First-principles data

| formula | symmetry | system | method | result | measured |
|---|---|---|---|---|---|
| Al2Si2O5(OH)4·H2O | P1 | - | r2SCAN+rVV10 | magnetization M 0.00 μB/atom | - |
| SrPt3Ga2 | P6/mmm | - | r²SCAN | mass per unit volume 12.24 g/cm3; E_coh per atom 5.03 eV/atom; electronic density of states at the Fermi level N(EF) 0.211 per eV per atom | - |
| NaLaW2O8 | I4/m | - | r²SCAN | volume per atom 13.8 Å³ per atom | - |
| SbXeF9 | P1 | - | r2SCAN+D4 | magnetization M 0.00 μB/atom | - |
| Mn2F5 | C2/m | - | r2SCAN+U fit to orders, Monte Carlo | Néel temperature from energy mapping 262 K | Mn2F5 (phase not stated): Néel temperature 54 K (magnetic measurements) |
| FeO2H | Imm2 | - | r²SCAN | volume per atom 11.3 Å³ per atom | FeO2H (Cmc21): volume 9.31 Å³/atom (diffraction) |
| TlCuTiTe3 | P21/m | - | r²SCAN | heat of formation -0.56 eV/atom | - |
| MnH2F4 | Fddd | - | r2SCAN+U+rVV10 | magnetization M 0.00 μB/atom | - |
| In2FeO4 | I41/amd | - | r2SCAN+U | magnetization M 0.00 μB/atom | - |
| SrLiP | P63/mmc | - | HSE06 | magnetization M 0.00 μB/atom | - |
| Zr3Hf2Si5 | Cmcm | - | r²SCAN | volume per atom 17.3 Å³ per atom | - |
| Lu2BaF8 | C2/m | - | PBE | magnetization M 0.00 μB/atom | - |
| NiLuO3 | Pnma | - | r²SCAN | rigidity modulus 93 GPa; E 243 GPa | - |
| CeMgF6 | Fm-3m | compare: mixture | RPBE against the same mixture | E_RPBE(compound) − E_RPBE(competing-phase mixture) -61 meV/atom | - |
| RbBe2CN3 | C2 | - | HSE06 | computed minimum vertical gap between the valence and conduction bands 2.63 eV | - |
| PtMnAs | F-43m | - | PBE | maximum atomic magnetic moment μ_max 3.77 μB; saturation magnetisation μ_0M_s 0.86 T; unsigned degree of spin polarisation at EF 78 %; energy of the lowest non-ferromagnetic order relative to the ferromagnetic state 126 meV per magnetic atom | - |